DFT results

- orthorhombic CdSnGe2O7 [Imma, no. 74], neutral vacancy on the O sublattice (site 1 of 4), 44-atom supercell, elemental reference states: r2SCAN formation energy 3.77 eV
- hexagonal La2Cu3Al(10-10) slab [P63/mmc, no. 194], 14.4 Å thin film: r2SCAN+SOC (remark: doubtful: it includes the strain energy of another functional's geometry) surface energy 0.98 J/m²
- AuCu3-type TbTl3: PBEsol+SOC (remark: not the ground state) theoretical band gap 0.00 eV
- scheelite LaNbO4, Hf on the Nb site, 12.5% Hf doping: PBEsol theoretical widest gap near the Fermi level 4.008 eV, theoretical gap between filled and empty levels 0.000 eV; vs expt.: LaNbO4 (C2/c): optical gap 4.35 eV (from a fit that allows for excitons, at an unstated temperature, by diffuse reflectance, on a powder)
- rhombohedral ZnAlAsS(11-20) slab [R3m, no. 160], 9.8 Å thin film: HSE06 theoretical smallest direct gap 2.763 eV
- monoclinic Sn5HgSe6 [C2/m, no. 12], Ag on the Sn site (site 1 of 3), 1 out of 15: HSE12s density of states within about 0.4 eV of the Fermi level 0.214 states/eV per atom
- Ca2SnGeTe4 [P2/m]: HISS theoretical widest gap near the Fermi level 1.797 eV, theoretical gap between filled and empty levels 1.797 eV
- tetragonal TiPt2Al [P4/mmm, no. 123]: PBEsol elastic constant C13 187.8 GPa, elastic constant C33 282.7 GPa, elastic constant C44 117.1 GPa, Poisson's ratio (Hill average) 0.338, longitudinal speed of sound in a polycrystal 4.856 km/s, transverse speed of sound in a polycrystal 2.401 km/s
- tetragonal Fe2Rh8PtAuGa4 [I4/mmm, no. 139]: r2SCAN (remark: doubtful: it relaxed to a cell whose proportions differ from the given one's by over 8%) theoretical band gap 0.00 eV
- cubic NbWMo2 [Fm-3m, no. 225], neutral antisite Mo on the W sublattice, 32-atom host supercell: BEEF-vdW density of states within about 0.4 eV of the Fermi level 0.514 states/eV per atom
- orthorhombic SnSi3CGe3 [Pmm2, no. 25], neutral antisite Ge on the Sn sublattice, 32-atom host supercell: LAK density of states within about 0.4 eV of the Fermi level 0.093 states/eV per atom
- trigonal Mo2C [P-31m, no. 162], Au on the Mo site, 1 out of 18: r2SCAN (remark: doubtful) substitution energy 2.55 eV
- tetragonal BaMn2Ge2 [I4/mmm, no. 139]: r2SCAN density of states within about 0.2 eV of the Fermi level 0.620 states/eV per atom, spin polarisation near the Fermi level -2.17 %, largest spin moment on one atom 3.273 μB; vs expt.: ordered moment 3.66 μB (for Mn, 2 K, neutron powder diffraction)
- tetragonal LaPdSb2(100) slab [P4/nmm, no. 129], 6.7 Å thin film: HSE06 density of states within about 0.2 eV of the Fermi level 0.582 states/eV per atom
- Pm2O3 [P-3m1], neutral Pm vacancy, 30-atom cell, Pm-rich: r2SCAN formation energy 13.76 eV
- AuCu [P-3m1], Ag substituting for Cu, 1 in 18: LDA (remark: doubtful: it includes the strain energy of another functional's geometry) substitution energy -0.16 eV
- rhombohedral LaPtPdIn(11-20) slab [R3m, no. 160], 6.9 Å thin film: r2SCAN mean distance to the nearest neighbour 2.731 Å, distance between the film's outermost nuclei 4.709 Å, shortest distance between two atoms 2.650 Å
- LaRhGe [I41md]: PET-OMAD-S (machine-learned potential) (remark: doubtful: it relaxed to a cell whose proportions differ from the given one's by over 8%) bulk modulus 94 GPa
- CoRhNi4Si6 [I4/mmm]: MVS density of states within about 0.4 eV of the Fermi level 0.477 states/eV per atom
- Ti6CN2O3 [P-1], neutral Ti vacancy (next to 1 C, 2 N and 3 O), 36-atom cell: HISS density of states within about 0.4 eV of the Fermi level 0.249 states/eV per atom
- Zr3Ir2NiZn2Ga [Cm], neutral Ga-on-Ir antisite, 27-atom cell: r2SCAN density of states within about 0.4 eV of the Fermi level 0.541 states/eV per atom
- orthorhombic TlI3(010) slab [Pnma, no. 62], 9.3 Å thin film: HSE06 surface energy 0.03 J/m²
- cubic TiAuZn2(110) slab [F-43m, no. 216], 11.0 Å thin film: LDA work function 4.75 eV
- orthorhombic CsNa2H3 [Immm, no. 71]: PBEsol formation energy -0.21 eV per atom